Q: What does r2SCAN+SOC give for CaTiO3 (P4mm) (lattice parameters set to PbTiO3 values) (remark: doubtful)?
A: The hole mass (harmonic mean over directions) is 1.482 m_e.

Task: estimate the PBE+D3 result for ordered Sn0.5Ge0.25Si0.25 (Pm) (shear strain of +3.6% between the [010] and [100] directions).
Answer: density of states within about 0.4 eV of the Fermi level 0.091 states/eV per atom, energy relative to the unstrained cell 3.709 meV/atom and shear stress 1.170 GPa

Q: What does PET-OMat-S (machine-learned potential) give for ZnNi3O4 (R-3m) (biaxial ε∥ = -1%, (0001) plane)?
A: The volume is 9.5 Å³ per atom.

Q: What does DFT-PBE give for ilmenite-type MnNiO3 (R-3) (remark: not the ground state)?
A: The calculated band gap is 0.23 eV.
As measured, MnNiO3 (rhombohedral, R-3) has a band gap of 2.2 eV (nanostructure, UV-visible absorption).

Q: What does PET-OMAD-S+D3(BJ) (machine-learned potential) give for ordered Zr0.5Ti0.5O2 (Cmmm) (biaxial ε∥ = +0.5%, (001) plane)?
A: The energy relative to the unstrained cell is 0.609 meV/atom and the mean in-plane stress, positive in tension is 1.726 GPa.

Q: What does DFT (LDA) give for ZrTi3O8 (Cm) (+2.4% biaxial strain in the (100) plane)?
A: The energy relative to the unstrained cell is 11.65 meV/atom and the mean in-plane stress, positive in tension is 6.194 GPa.

Q: What does rev-vdW-DF2 give for MoSeS (P-3m1) (biaxial ε∥ = +1.6%, (0001) plane)?
A: The volume is 19.6 Å³ per atom.

Q: What does PBE0+D3(BJ) give for ZrSiO4 (P2_1/c)?
A: The calculated smallest direct gap is 5.163 eV.

Q: What does DFT-PBE give for KCu2NbSe4 (Ama2) (under an applied pressure of 1 GPa)?
A: The longest distance from Cu to its first shell of neighbours is 2.446 Å and the change in volume is -4.528 %.

Q: What does DFT-PBE give for SmPd2Ga2 (I4/mmm)?
A: The net magnetic moment is 1.20 μB per atom.

Q: What does PBE+D3(BJ) give for RbNaHI (P4mm)?
A: The volume is 32.8 Å³ per atom.

Q: What does DFT-PBEsol give for Ni2IrCuAl2 (P-4m2)?
A: The formation energy is -0.10 eV per atom.